| Formula | Symmetry | Case | Method | Result | experiment |
|---|---|---|---|---|---|
| Al<sub>5</sub>As<sub>4</sub>Sb | I-4m2 | - | HSEsol | theoretical band-gap energy 1.76 eV | - |
| AuPt | Pm-3m | - | EAM (force field) | atomic volume 17.1 Å³ per atom | - |
| ScVAlAs | Pm | +3.38% shear strain between [100] and [010] | PBEsol | nearest-neighbor distance averaged over all atoms 2.543 Å; minimum first-shell distance around V 2.596 Å; longest V bond length in the first coordination shell 2.907 Å | - |
| Ga<sub>2</sub>PAs | R3m | on the lattice of In2PAs | PBE | lowest zone-center optical phonon frequency (negative if imaginary) 74.05 1/cm | - |
| Ga4TeSeS2 | P3m1 | +1.6% biaxial strain in the (0001) plane, other dimensions held | LDA | elastic strain energy 4.497 meV per atom; mean in-plane normal stress in the tension-positive convention 1.825 GPa | - |
| InScN<sub>2</sub> | P4/mmm | +2% uniaxial strain along [001] | SevenNet-0 (machine-learned potential) | elastic strain energy 3.009 meV per atom; longitudinal stress in uniaxial tension (+) or compression (−) 3.879 GPa | - |
| AuGaCl4 | C2/m | - | rev-vdW-DF2 | atomic volume 23.5 Å³ per atom | - |
| HgAg<sub>2</sub>Ni | C2/m | +0.8% biaxial strain in the (100) plane | PBE | electronic density of states near the Fermi level (within about 0.2 eV) 0.476 states/eV per atom; average v<sub>F</sub> 6.359 10⁵ m/s; elastic strain energy 0.936 meV per atom; mean in-plane normal stress in the tension-positive convention 1.029 GPa | - |
| CrMoW<sub>2</sub>C<sub>4</sub> | Pmm2 | -1% biaxial strain in the (001) plane | PBEsol | a 2.833 Å; unit cell dimension b 5.494 Å; c 4.963 Å; crystal density 12.12 g/cm3; nearest-neighbor distance averaged over all atoms 2.119 Å; minimum first-shell distance around Cr 2.093 Å | - |
| 3R-MoS<sub>2</sub> | R3m | - | optB88-vdW | atomic volume 18.4 Å³ per atom | volume = 17.68 Å³/atom (diffraction) |
| NbRbO<sub>3</sub> | P4mm | - | GW (G₀W₀@PBE) | theoretical smallest valence-to-conduction band gap at the same k-point 4.221 eV | - |
| Zn<sub>3</sub>MnKF<sub>9</sub> | P-6c2 | - | PBE+U | magnetic moment 0.36 μ_B/atom | - |